[DFT (PBEsol)] Hf₆MoGa₂ (P6̄2m, No. 189): density = 12.44 g cm⁻³, mean distance to the closest neighbouring atom = 2.775 Å, cell parameter a = 7.515 Å, lattice parameter c = 3.566 Å, average distance from the Mo site to its 6 nearest neighbors = 2.656 Å
[MACE-MPA-0 (machine-learned potential)] ZnSc₂GeO₆ (P6̄m2, No. 187): lowest zone-center optical phonon frequency (negative if imaginary) = -42.99 1/cm
[DFT (PBE)] MgSiN₂ (R3m, No. 160): m_e* = 0.26 m₀
[DFT (PBEsol)] rock salt CdS (Fm3̄m, No. 225), started as Pmmn: density = 6.076 g cm⁻³, mean distance to the closest neighbouring atom = 2.703 Å, cell parameter a = 5.405 Å, shortest Cd nearest-neighbor distance = 2.703 Å [measured: a = 5.464 Å (powder); CdS (hexagonal, P63mc): density = 4.83 g/cm³ (293 K)]
[Vashishta (force field)] low quartz (SiO₂), -3% biaxial strain in the (0001) plane: strain energy E_s = 5.579 meV atom⁻¹, avg. in-plane stress (+ = tension) = -2.479 GPa
[SevenNet-l3i5 (machine-learned potential)] K₃SbO₃ (I4̄3m, No. 217): Hill shear modulus = 12.44 GPa, polycrystalline Young's modulus (Hill) = 31.55 GPa, C11 = 40.17 GPa, C12 = 13.96 GPa, C44 = 12.01 GPa, Voigt-Reuss-Hill Poisson ratio ν_VRH = 0.268
[PET-OMat-S (machine-learned potential)] LaPt₅ (P6/mmm, No. 191): heat of formation = -0.8 eV atom⁻¹
[LAK] cuprite Cu₂O, -1.5% uniaxial strain along [111]: calculated lowest direct bandgap = 0.936 eV [measured: unstrained Cu2O (Pn-3m): band gap = 2.2 eV (0 K)]
[WC] HfZrSi2 (P21/m): calculated VBM–CBM gap = 0.0 eV
[DFT (PBE)] IrPtGeSi (Pm, No. 6), +1.2% biaxial strain in the (001) plane: average volume per atom = 16 A^3/atom
[DFT (PBEsol)] ordered Ba₀.₅Ca₀.₅Hf₀.₅Zr₀.₅O₃ (F4̄3m, No. 216): calculated lowest direct bandgap = 3.385 eV
[rev-vdW-DF2] NbWTe₄ (P6̄m2, No. 187): heat of formation = -0.2 eV atom⁻¹
[HSE06@PBE] ordered Ba₀.₅Sr₀.₅ZrO₃ (Fm3̄m, No. 225), at 4 GPa: calculated VBM–CBM gap = 5.2 eV
[PBEsol+D3(BJ)] InBNAs (P6̄m2, No. 187): hole eff. mass (directional harmonic avg.) = 0.977 m₀
[PET-MAD-S 1.6 (machine-learned potential)] CoCuSi4 (R-3m), +4.5% biaxial strain in the (0001) plane, other dimensions held: strain energy E_s = 51.50 meV atom⁻¹, avg. in-plane stress (+ = tension) = 12.61 GPa
[DFT (PBEsol)] hcp Hf, at 4.5 GPa: average volume per atom = 21 A^3/atom [measured: Hf (P63/mmc) at ambient pressure: volume = 22.35 Å³/atom (diffraction)]